Computed values

| Crystal | Symmetry | Case | Method | Result | experimental value |
|---|---|---|---|---|---|
| orthorhombic Lu₂Co₂Al | Immm | double counting: fixed, kelvin: 600 | r2SCAN+DMFT at 600 K with a fixed double counting, paramagnetic | PM-state E_gap (DMFT) 0.0 eV; DMFT mass renormalization 1.22; largest persistent on-site moment along one axis in the paramagnetic DMFT solution 0.15 μB | - |
| cubic FeIr | Pm3̄m | double counting: fixed, kelvin: 1200 | r2SCAN+DMFT at 1200 K with a fixed double counting, paramagnetic | PM-state E_gap (DMFT) 0.0 eV | - |
| tetragonal MgMnGe | P4/nmm | double counting: fixed, kelvin: 1000 | r2SCAN+DMFT at 1000 K with a fixed double counting, paramagnetic | PM-state E_gap (DMFT) 0.0 eV | - |
| monoclinic CuMnTe₄ | P2₁/c | double counting: fixed, kelvin: 600 | r2SCAN+DMFT at 600 K with a fixed double counting, paramagnetic | PM-state E_gap (DMFT) 0.0 eV; largest persistent on-site moment along one axis in the paramagnetic DMFT solution 3.86 μB; maximum instantaneous local moment along a single axis (DMFT) 3.99 μB | - |
| C1b MnPtSb | - | double counting: fixed, kelvin: 600 | r2SCAN+DMFT at 600 K with a fixed double counting, paramagnetic | PM-state E_gap (DMFT) 0.0 eV; largest persistent on-site moment along one axis in the paramagnetic DMFT solution 3.98 μB; maximum instantaneous local moment along a single axis (DMFT) 4.08 μB | - |
| monoclinic Ti₅Te₈ | C2/m | double counting: fixed, kelvin: 600 | r2SCAN+DMFT at 600 K with a fixed double counting, paramagnetic | PM-state E_gap (DMFT) 0.0 eV; DMFT mass renormalization 1.43; coefficient of the T-linear electronic heat capacity per formula unit in DMFT 39.2 mJ/(mol K²); largest persistent on-site moment along one axis in the paramagnetic DMFT solution 0.42 μB; maximum instantaneous local moment along a single axis (DMFT) 1.58 μB | - |
| monoclinic FeNbTe₃ | P2₁/m | double counting: following, kelvin: 600 | r2SCAN+DMFT at 600 K, paramagnetic | PM-state E_gap (DMFT) 0.0 eV; maximum instantaneous local moment along a single axis (DMFT) 3.22 μB | - |
| orthorhombic ScCoSn | Pnma | double counting: fixed, kelvin: 600 | r2SCAN+DMFT at 600 K with a fixed double counting, paramagnetic | PM-state E_gap (DMFT) 0.0 eV; DMFT mass renormalization 1.42 | - |
| Ta6Fe7 | R-3m | double counting: fixed, kelvin: 600 | r2SCAN+DMFT at 600 K with a fixed double counting, paramagnetic | PM-state E_gap (DMFT) 0.0 eV; largest persistent on-site moment along one axis in the paramagnetic DMFT solution 0.72 μB | - |
| CeVO3 | Pnma | double counting: following, kelvin: 600 | PBEsol+DMFT at 600 K with no 4f levels on trivalent Ce, paramagnetic | PM-state E_gap (DMFT) 0.8 eV; largest persistent on-site moment along one axis in the paramagnetic DMFT solution 1.92 μB; maximum instantaneous local moment along a single axis (DMFT) 2.13 μB | - |
| hexagonal VGe₂ | P6₂22 | double counting: fixed, kelvin: 600 | r2SCAN+DMFT at 600 K with a fixed double counting, paramagnetic | PM-state E_gap (DMFT) 0.0 eV; DMFT mass renormalization 1.28 | - |
| perovskite SrIrO₃ | Pnma | double counting: following, kelvin: 600 | r2SCAN+DMFT at 600 K, paramagnetic | PM-state E_gap (DMFT) 0.0 eV | SrIrO3 (Pnma): band gap = 0 eV (a metal, no gap) |
| tetragonal Co₉Si₄B₂ | I4̄2m | double counting: fixed, kelvin: 600 | r2SCAN+DMFT at 600 K with a fixed double counting, paramagnetic | PM-state E_gap (DMFT) 0.0 eV | - |
| cubic Co₂₈Al | I4̄3m | double counting: fixed, kelvin: 600 | r2SCAN+DMFT at 600 K with a fixed double counting, paramagnetic | PM-state E_gap (DMFT) 0.0 eV | - |
| triclinic Cr₇(PO₄)₆ | P1̄ | double counting: following, kelvin: 600 | r2SCAN+DMFT at 600 K, paramagnetic | PM-state E_gap (DMFT) 2.1 eV; largest persistent on-site moment along one axis in the paramagnetic DMFT solution 3.92 μB; maximum instantaneous local moment along a single axis (DMFT) 3.96 μB | - |
| CaCu5-type YCo₅ | - | j: 1.2, double counting: fixed, kelvin: 600 | r2SCAN+DMFT at 600 K with J = 1.2 eV and a fixed double counting, paramagnetic | PM-state E_gap (DMFT) 0.0 eV | - |
| orthorhombic MnFe₄Si₃ | Amm2 | double counting: fixed, kelvin: 600 | r2SCAN+DMFT at 600 K with a fixed double counting, paramagnetic | PM-state E_gap (DMFT) 0.0 eV | - |
| L12 MnNi3 | Pm-3m | double counting: fixed, kelvin: 1000 | r2SCAN+DMFT at 1000 K with a fixed double counting, paramagnetic | PM-state E_gap (DMFT) 0.0 eV; largest persistent on-site moment along one axis in the paramagnetic DMFT solution 3.33 μB; maximum instantaneous local moment along a single axis (DMFT) 3.54 μB | MnNi3 (ordered fcc, Pm-3m): band gap = 0 eV (metallic, no gap) |
| trirutile Cr₂WO₆ | - | double counting: following, kelvin: 600 | r2SCAN+DMFT at 600 K, paramagnetic | PM-state E_gap (DMFT) 1.9 eV; largest persistent on-site moment along one axis in the paramagnetic DMFT solution 2.89 μB; maximum instantaneous local moment along a single axis (DMFT) 3.04 μB | - |
| monoclinic Fe₅Al | C2/m | double counting: fixed, kelvin: 600 | r2SCAN+DMFT at 600 K with a fixed double counting, paramagnetic | PM-state E_gap (DMFT) 0.0 eV; largest persistent on-site moment along one axis in the paramagnetic DMFT solution 2.00 μB; maximum instantaneous local moment along a single axis (DMFT) 2.43 μB | - |
| tetragonal Fe₅SiB₂ | I4/mcm | u: 6.6, j: 1.0, double counting: fixed, kelvin: 600 | r2SCAN+DMFT at 600 K with U = 6.6 eV, J = 1 eV and a fixed double counting, paramagnetic | PM-state E_gap (DMFT) 0.0 eV; largest persistent on-site moment along one axis in the paramagnetic DMFT solution 1.05 μB; maximum instantaneous local moment along a single axis (DMFT) 2.04 μB | Fe5SiB2 (I4/mcm): band gap = 0 eV (metallic, no gap) |
| tetragonal Tc₃Ni₉Ga₃Al | P4/mmm | double counting: fixed, kelvin: 600 | r2SCAN+DMFT at 600 K with a fixed double counting, paramagnetic | PM-state E_gap (DMFT) 0.0 eV; largest persistent on-site moment along one axis in the paramagnetic DMFT solution 0.53 μB | - |
| MnNi6As | P4/mmm | double counting: fixed, kelvin: 600 | r2SCAN+DMFT at 600 K with a fixed double counting, paramagnetic | PM-state E_gap (DMFT) 0.0 eV; largest persistent on-site moment along one axis in the paramagnetic DMFT solution 3.42 μB; maximum instantaneous local moment along a single axis (DMFT) 3.61 μB | - |
| brezinaite (Cr₃S₄) | C2/m | double counting: fixed, kelvin: 600 | r2SCAN+DMFT at 600 K with a fixed double counting, paramagnetic | PM-state E_gap (DMFT) 0.0 eV; maximum instantaneous local moment along a single axis (DMFT) 3.64 μB | - |
| tetragonal Mn₄Ni₁₅Ga | P4/mmm | double counting: fixed, kelvin: 600 | r2SCAN+DMFT at 600 K with a fixed double counting, paramagnetic | PM-state E_gap (DMFT) 0.0 eV; largest persistent on-site moment along one axis in the paramagnetic DMFT solution 3.33 μB; maximum instantaneous local moment along a single axis (DMFT) 3.54 μB | - |
| triclinic Mn₄Fe₃Al₂ | P1̄ | double counting: fixed, kelvin: 600 | r2SCAN+DMFT at 600 K with a fixed double counting, paramagnetic | PM-state E_gap (DMFT) 0.0 eV; largest persistent on-site moment along one axis in the paramagnetic DMFT solution 2.59 μB; maximum instantaneous local moment along a single axis (DMFT) 3.07 μB | - |
| MnRuAs | P-62m | double counting: fixed, kelvin: 600 | r2SCAN+DMFT at 600 K with a fixed double counting, paramagnetic | PM-state E_gap (DMFT) 0.0 eV; largest persistent on-site moment along one axis in the paramagnetic DMFT solution 3.59 μB; maximum instantaneous local moment along a single axis (DMFT) 3.74 μB | - |
| Zr2FeGa8 | P4/mmm | double counting: fixed, kelvin: 600 | r2SCAN+DMFT at 600 K with a fixed double counting, paramagnetic | PM-state E_gap (DMFT) 0.0 eV; DMFT mass renormalization 1.12 | - |
| MnCoGa | I4mm | double counting: fixed, kelvin: 600 | r2SCAN+DMFT at 600 K with a fixed double counting, paramagnetic | PM-state E_gap (DMFT) 0.0 eV; largest persistent on-site moment along one axis in the paramagnetic DMFT solution 3.16 μB; maximum instantaneous local moment along a single axis (DMFT) 3.41 μB | - |
| trigonal Mn₄FeSi₃ | P3̄1m | j: 1.0, double counting: fixed, kelvin: 600 | r2SCAN+DMFT at 600 K with J = 1 eV and a fixed double counting, paramagnetic | PM-state E_gap (DMFT) 0.0 eV; largest persistent on-site moment along one axis in the paramagnetic DMFT solution 2.90 μB; maximum instantaneous local moment along a single axis (DMFT) 3.22 μB | - |
| tetragonal Co₁₄Ni | P4₂/mnm | double counting: fixed, kelvin: 600 | r2SCAN+DMFT at 600 K with a fixed double counting, paramagnetic | PM-state E_gap (DMFT) 0.0 eV | - |
| orthorhombic MnNi₅ | Cmmm | double counting: fixed, kelvin: 600 | r2SCAN+DMFT at 600 K with a fixed double counting, paramagnetic | PM-state E_gap (DMFT) 0.0 eV; largest persistent on-site moment along one axis in the paramagnetic DMFT solution 3.35 μB; maximum instantaneous local moment along a single axis (DMFT) 3.56 μB | - |